{"compound": "calcium lanthanum silver selenide (CaLaAgSe₃)", "space_group": "P2₁/m, monoclinic", "method": "WC", "hole conductivity effective mass (directional harmonic mean) [m₀]": 0.873}
{"compound": "Rb₃VSeTe₃", "space_group": "R3m, rhombohedral", "method": "LDA", "ΔE_f [eV per atom]": -0.77}
{"compound": "fcc gold", "system": "-2.4% uniaxial strain along [110]", "method": "PBEsol", "V/N [Å³/atom]": 16.9, "expt.": "unstrained Au (Fm-3m): volume = 16.88 Å³/atom (293 K, diffraction)"}
{"compound": "Ge2TeSe6", "space_group": "C2/m", "system": "+1.6% biaxial strain in the (010) plane", "method": "OFR2", "density of electronic states g(E) within roughly 0.2 eV on either side of the Fermi level [states/eV per atom]": 0.155}
{"compound": "lanthanum iridium oxide (La₂IrO₅)", "space_group": "I4/m, tetragonal", "system": "-1.6% biaxial strain in the (100) plane", "method": "r²SCAN", "V/N [Å³/atom]": 14.5}
{"compound": "NbTi2SnS8", "space_group": "P3m1", "method": "r²SCAN+rVV10", "V/N [Å³/atom]": 20.6}
{"compound": "Ni3Pt4Cu", "space_group": "P4/mmm", "method": "vdW-DF-cx", "remark": "doubtful: it includes the strain energy of another functional's geometry", "ΔE_f [eV per atom]": -0.09}
{"compound": "PbCN₂ (lead cyanamide)", "space_group": "P6₃/mmc, hexagonal", "method": "PBEsol+SOC", "calculated direct gap E_g,dir [eV]": 1.716}
{"compound": "Hf-Ni-Pd-Pb compound Hf₄NiPd₇Pb₄", "space_group": "P4̄3m, cubic", "method": "MGGAC", "density of electronic states g(E) within roughly 0.4 eV on either side of the Fermi level [states/eV per atom]": 0.394}
{"compound": "hafnium titanium selenide (Hf₂TiSe₆)", "space_group": "C2/m, monoclinic", "method": "HSE06+D3", "calculated direct gap E_g,dir [eV]": 0.739}
{"compound": "calcium rhodium fluoride (CaRhF₆)", "space_group": "R3̄m, rhombohedral", "method": "PBEsol", "ΔE_f [eV per atom]": -2.37}
{"compound": "Li-Tl compound Li₃Tl", "space_group": "Fm3̄m, cubic", "method": "PET-OMat-S (machine-learned potential)", "G_H [GPa]": 12.88, "isotropic Young's modulus in the Voigt–Reuss–Hill (VRH) scheme [GPa]": 32.25, "elastic constant C11 [GPa]": 29.12, "elastic constant C12 [GPa]": 17.99, "elastic constant C44 [GPa]": 22.32, "ν (Hill average)": 0.252}
{"compound": "Ag-Cu compound AgCu₇", "space_group": "P6̄m2, hexagonal", "system": "at 6 GPa", "method": "EAM (force field)", "V/N [Å³/atom]": 13.2}
{"compound": "RbNbO₃ (rubidium niobate)", "space_group": "R3m, rhombohedral", "system": "on the lattice of KNbO3", "method": "MACE-MPA-0 (machine-learned potential)", "bulk modulus B [GPa]": 117}
{"compound": "Mn-Co-Ga compound MnCo₄Ga₃", "space_group": "P4/mmm, tetragonal", "method": "PBEsol", "V/N [Å³/atom]": 11.4}
{"compound": "Co-Pt-Ni compound Co₂PtNi", "space_group": "Amm2, orthorhombic", "system": "-4.5% biaxial strain in the (100) plane, other dimensions held", "method": "SOGGA", "maximum site-projected spin moment [μ_B]": 1.683}